Computed values

| crystal | symmetry | theory | remark | highest phonon wavenumber at q = 0 (without LO–TO splitting) [cm⁻¹] | lab value |
|---|---|---|---|---|---|
| Cu8O7 | Cm, No. 8 | r²SCAN | without LO-TO splitting | 657 | - |
| O10P3Pb2 | Cm, No. 8 | r²SCAN | has imaginary modes; without LO-TO splitting | 1144 | - |
| Bi2O3 | P-421c | r²SCAN | without LO-TO splitting | 634 | - |
| Ba2FeGe2O7 | P-42_1m, No. 113 | r2SCAN+U | without LO-TO splitting | 836 | - |
| ordered Mg2Ge0.5Si0.5 | P4/mmm, No. 123 | r²SCAN | without LO-TO splitting | 344 | - |
| AgCuF8Ni2 | Cmmm, No. 65 | r2SCAN+U | has imaginary modes; without LO-TO splitting | 498 | - |
| Cs2BiWO4(PO4) | Ibca | r²SCAN | without LO-TO splitting | 1106 | - |
| Ag2HgS2SnTe2 | C2, No. 5 | r2SCAN+rVV10 | without LO-TO splitting | 326 | - |
| perovskite potassium cobalt trifluoride | Pm-3m, No. 221 | r2SCAN+U | without LO-TO splitting | 443 | highest zone-centre phonon 422.9 cm⁻¹ (infrared reflectivity fit) |
| double perovskite barium manganese tungstate | - | r2SCAN+U | without LO-TO splitting | 815 | highest zone-centre phonon 810 cm⁻¹ (powder, Raman) |
| CuC6H8O4·2H2O | P-1 | r2SCAN+rVV10 | without LO-TO splitting | 3151 | - |
| ClErO3Se | Pnma, No. 62 | r²SCAN | without LO-TO splitting | 880 | - |
| Ag2CaF8Ga | P2/m, No. 10 | r²SCAN | without LO-TO splitting | 531 | - |
| cubic Laves phase EuPt2 | - | r²SCAN | without LO-TO splitting | 206 | - |
| Al2Ca3Si2 | Immm, No. 71 | r²SCAN | without LO-TO splitting | 430 | - |
| calcium indate | Fd-3m, No. 227 | r²SCAN | without LO-TO splitting | 598 | - |